LDA gives PbGe₂Se₃ (#164) ((0001) plane strained biaxially by -0.8%) a calculated band gap of 0.00 eV. In experiments on SnO2 (P42/mnm), the band gap is 3.5 eV (n-type electrode). HSE06@PBE predicts that rutile SnO2 (P42/mnm) (+2% uniaxial strain along [001], other dimensions held) has a calculated band gap of 2.43 eV. PBE gives TiTaRu2 (P4/mmm) (-0.5% uniaxial strain along [001]) a calculated band gap of 0.00 eV. GW (G0W0 from PBE) gives ordered Sn₀.₅Ge₀.₅O₂ (#65) a calculated band gap of 2.66 eV. PBE0@PBE predicts that GeSi₂O₆ (#21) (under uniaxial strain of +3% in the [010] direction) has a calculated band gap of 7.24 eV. HSE06@PBE gives ordered Na₀.₅Li₀.₅S (#156) (+1.5% biaxial strain in (0001), no Poisson relaxation) a calculated band gap of 2.29 eV. PBEsol gives Y2Sc4InN7 (I4mm) (remark: doubtful: the gap is so narrow that the bands may be crossed or inverted) a calculated band gap of 0.06 eV. PBE predicts that Sr2TaSnO6 (C2/m) has a calculated band gap of 0.00 eV. LDA gives CdSnCl4 (C2/m) a calculated band gap of 2.68 eV. HSE06 gives β-Ge₃N₄ (#176) ((0001) plane strained biaxially by +1.2%) a calculated band gap of 3.23 eV. PBE gives Sc₃BiO₆ (#146) (under uniaxial strain of +0.5% in the [0001] direction) a calculated band gap of 3.12 eV. HSE06@PBE gives K2SeBr6 (Fm-3m) (+2.25% biaxial strain in the (001) plane, other dimensions held) a calculated band gap of 2.51 eV. PBEsol gives ordered Sc₀.₅Al₀.₅N (#166) a calculated band gap of 0.65 eV. HSE06@PBE predicts that GeZr₃O₈ (#25) has a calculated band gap of 3.76 eV. In the lab, HgS (F-43m) shows an optical gap of 0.54 eV (film, absorption edge from transmission and reflection). HSE06 predicts that beta-HgS (in the unit cell of CdS) has a calculated band gap of 0.44 eV. r2SCAN+D3(BJ) predicts that Al₂Ga₆Te₃Se₃S₂ (#6) (at a pressure of 4.5 GPa) has a calculated band gap of 0.81 eV. LDA predicts that W₅Co₃Pt₂ (#123) (+1.5% shear, axes [001] and [100]) has a calculated band gap of 0.00 eV. PBE gives Co3NiCu2 (Cm) (+2% uniaxial strain along [010]) a calculated band gap of 0.00 eV. HSE06@PBE gives Al3B4N7 (Cm) (at 4 GPa) a calculated band gap of 3.78 eV. GLLB-SC predicts that ordered Si₂.₅Ge₀.₅N₄ (#6) ((001) plane strained biaxially by +3%) has a calculated band gap of 5.51 eV. r²SCAN predicts that PtCoSi2 (Pmc21) (-1.2% uniaxial strain along [100]) has a calculated band gap of 0.00 eV. Measurements on ZrO2 (P42/nmc) find a band gap of 5.8 eV (tetragonal). HSE06@PBE predicts that tetragonal ZrO₂ has a calculated band gap of 6.11 eV. LAK predicts that Ca₂AuN (#225) has a calculated band gap of 0.58 eV. AM05 predicts that CaIn₂Si₂ (#99) ((001) plane strained biaxially by -1%) has a calculated band gap of 0.00 eV. LDA gives Ti2N2ClBr (Pmm2) (+1.5% biaxial strain in the (001) plane, other dimensions held) a calculated band gap of 0.44 eV. PBE0 predicts that Sc3Al2InN6 (C2/m) has a calculated band gap of 2.67 eV. PBE predicts that Sc₂ZrAs₂Se₂ (#47) has a calculated band gap of 0.00 eV. r2SCAN0 gives CrF₂ (#14) ((100) plane strained biaxially by +2.4%) a calculated band gap of 5.01 eV. SCAN predicts that BaMn₂As₂ (#139) (at a pressure of 20 GPa) has a calculated band gap of 0.00 eV. HSE06@PBE gives TlF (#221) a calculated band gap of 1.30 eV. PBE predicts that Zr₂CuZnSi₄ (#115) has a calculated band gap of 0.00 eV. PBEsol predicts that GeSn₂SiO₈ (#35) (in the unit cell of HfSn₂SiO₈) has a calculated band gap of 0.68 eV.